Computed values

Within DFT (r2SCAN), neutral Y on the Ru site (Y$_\text{Ru}$) in Y$_{4}$RuIr$_{2}$ [R-3m] (28-atom supercell, elemental reference states) is found to have a ΔE$_{f}$ of 1.95 eV.
Within DFT-PBEsol, the (001) surface of SrCaInN [Cmcm] (9.9 Å film) is found to have a calculated E$_{gap}$ of 0.00 eV.
Ni substituting for Ge in hexagonal-diamond Ge [P63/mmc] (1 in 48) was studied in hybrid DFT (HSE06), where its calculated HOMO-LUMO gap equals 0.000 eV.
Within DFT (r2SCAN), Pd substituting for Pt in YbPtBi [F-43m] (1 in 16) is found to have a lattice parameter along the a axis of 6.709 Å, a mean distance between the dopant and its 8 nearest neighbours of 2.907 Å and a volumetric strain based on volume per atom of -0.004 %.
Within DFT (LDA), a (100)-oriented surface of Ga$_{5}$Ge [Cmmm] (slab thickness = 11.7 Å) is found to have an electron work function of 4.46 eV.
Within hybrid DFT (HSE06), Ga on the Si site (Ga$_\text{Si}$) in K$_{2}$SiAs$_{2}$ [Ibam] (1/10 substitution) is found to have a calculated largest energy gap near the Fermi level of 1.693 eV and a calculated HOMO-LUMO gap of 0.000 eV.
Within DFT (LDA), a neutral missing Mo atom (Va$_\text{Mo}$) in V$_{2}$Mo [Fd-3m] (calculated in a cell of 24 atoms) is found to have a density of states N(E) averaged over approximately E$_{F}$ ± 0.4 eV of 1.154 states/eV per atom.
Within hybrid DFT (HSE06), Ca4ZnAl [P4/mmm] is found to have a density of states N(E) averaged over approximately E$_{F}$ ± 0.2 eV of 0.593 states/eV per atom.
Neutral Mo on the Co site (Mo$_\text{Co}$) (site 1 of 3) in TaMoCo$_{4}$ [C2/m] (calculated in a cell of 36 atoms) was studied in r2SCAN+rVV10, where its density of states N(E) averaged over approximately E$_{F}$ ± 0.4 eV equals 1.073 states/eV per atom, its electron spin polarization in an energy window around E$_{F}$ equals -16.82 %, its net magnetic moment of the simulation cell (spin only) equals 41.48 μB and its largest local spin magnetic moment μ$_{spin}$ equals 1.856 μB.
Within DFT (r2SCAN), Mn on the Cu site (Mn$_\text{Cu}$) (site 1 of 2) in ZrCu$_{6}$Ga$_{6}$ [Immm] (8.33% Mn-doped) is found to have a lattice parameter along the a axis of 5.116 Å, a unit cell dimension b of 8.321 Å, a lattice parameter c of 8.573 Å, a mean distance between the dopant and its 10 nearest neighbours of 2.574 Å and a volumetric strain based on volume per atom of 0.981 %.
Within hybrid DFT (HSE06), Sb on the Te site (Sb$_\text{Te}$) (site 1 of 5) in Pb$_{7}$HgTe$_{8}$ [Pmmm] (1/16 substitution) is found to have a calculated largest energy gap near the Fermi level of 0.246 eV and a calculated HOMO-LUMO gap of 0.000 eV.
Within rev-vdW-DF2, Cl on the S site (Cl$_\text{S}$) in Ga$_{4}$TeSe$_{2}$S [P3m1] (1/4 substitution) (remark: doubtful) is found to have a substitution energy of 0.64 eV.
Within DFT (LDA), a neutral La-on-Tl antisite defect (LaTl) (site 1 of 2) in Tl2ScLaSe4 [P2/m, monoclinic] (vs. pure elements, 32 atoms/cell) (remark: doubtful: it includes the strain energy of another functional's geometry) is found to have a ΔE$_{f}$ of -1.16 eV.
Within DFT-PBEsol, HgGa$_{4}$As$_{4}$S [R3m] is found to have a compression modulus of 67 GPa.
Ta on the Nb site (Ta$_\text{Nb}$) (site 3 of 6) in Nb$_{3}$S$_{5}$ [P1] (1/12 substitution) was studied in hybrid DFT (HSE06), where its calculated HOMO-LUMO gap equals 0.000 eV.
Within hybrid DFT (HSE06), a (110)-oriented surface of RuIr$_{3}$ [P4/mmm] (slab thickness = 9.5 Å) (remark: doubtful: it includes the strain energy of another functional's geometry) is found to have a surface energy σ of 3.50 J/m^2.
Al on the Zn site (Al$_\text{Zn}$) (next to 4 Ca and 4 Sr) in SrCa$_{3}$Zn$_{2}$ [P4mm] (1/8 substitution) was studied in r2SCAN+D3(BJ)-ATM+SOC, where its substitution energy equals 0.13 eV.
La$_{2}$CuZnSi$_{2}$ [P-6m2] was studied in DFT (r2SCAN), where its density of states N(E) averaged over approximately E$_{F}$ ± 0.2 eV equals 0.743 states/eV per atom.
U$_{2}$N$_{2}$S [P-3m1] was studied in hybrid DFT (HSE06), where its largest local spin magnetic moment μ$_{spin}$ equals 1.503 μB. In the lab, it shows an ordered moment of 1.4 μB (for U, 4 K, neutron diffraction).
Within hybrid DFT (HSE06), P on the S site (P$_\text{S}$) in Co$_{2}$AgS$_{4}$ [I4$_{1}$/amd] (1/16 substitution) is found to have a density of states N(E) averaged over approximately E$_{F}$ ± 0.4 eV of 0.279 states/eV per atom.
Au on the Ag site (Au$_\text{Ag}$) (5-fold site) in Ag$_{6}$GeSO$_{8}$ [I4$_{1}$/amd] (1/12 substitution) was studied in mBJ (remark: doubtful), where its calculated largest energy gap near the Fermi level equals 0.962 eV.
A (11-20)-oriented surface of Sr$_{2}$CuSi [R3m] (slab thickness = 4.2 Å) was studied in hybrid DFT (HSE06), where its calculated E$_{gap}$ equals 0.00 eV.
As substituting for N in Ti3InN [Cmmm] (1 in 6) was studied in hybrid DFT (HSE06), where its substitution energy equals 3.91 eV.
VNi2Zn [Cmmm] was studied in MS-PBEl, where its calculated E$_{gap}$ equals 0.00 eV.
Within hybrid DFT (HSE06), a (100)-oriented surface of BaAu$_{2}$BiSb [P4/nmm] (slab thickness = 9.9 Å) (remark: doubtful: it includes the strain energy of another functional's geometry) is found to have a surface energy σ of 0.49 J/m^2.
A (100)-oriented surface of YFe$_{4}$As$_{2}$ [P4$_{2}$/mnm] (slab thickness = 10.7 Å) was studied in MS-PBEl (remark: doubtful: it includes the strain energy of another functional's geometry), where its surface energy σ equals 1.38 J/m^2.
TiTaSb [I4/mmm] was studied in DFT (r2SCAN), where its V/N equals 19.4 Å^3/atom.
Within DFT (r2SCAN), Bi substituting for Mg in MgCu2O3 [Pmmn] (1 in 8) is found to have a lattice parameter along the a axis of 4.062 Å, a unit cell dimension b of 9.476 Å, a lattice parameter c of 3.241 Å, a mean distance between the dopant and its 6 nearest neighbours of 2.356 Å and a volumetric strain based on volume per atom of 4.381 %.
Cd on the Zn site (Cd$_\text{Zn}$) in Ir$_{3}$ZnGa$_{2}$ [P4/mmm] (1/4 substitution) was studied in DFT (r2SCAN), where its substitution energy equals 1.22 eV.
A neutral missing W atom (v$_\text{W}$) in WPd$_{5}$Cu$_{4}$ [P4/mmm] (40-atom supercell, elemental reference states) was studied in SevenNet-l3i5 (machine-learned potential), where its ΔE$_{f}$ equals 1.04 eV.
Within r2SCAN+D3(BJ), La$_{2}$AgP$_{2}$O [C2/m] is found to have a calculated E$_{gap}$ of 0.35 eV.
Within HSE06+D3(BJ), C on the Ga site (C$_\text{Ga}$) in 2H-gallium monosulfide (25% C-doped) is found to have a calculated largest energy gap near the Fermi level of 0.311 eV and a calculated HOMO-LUMO gap of 0.000 eV. When undoped GaS (hexagonal, P63/mmc) is measured, the band gap is 2.59 eV (indirect).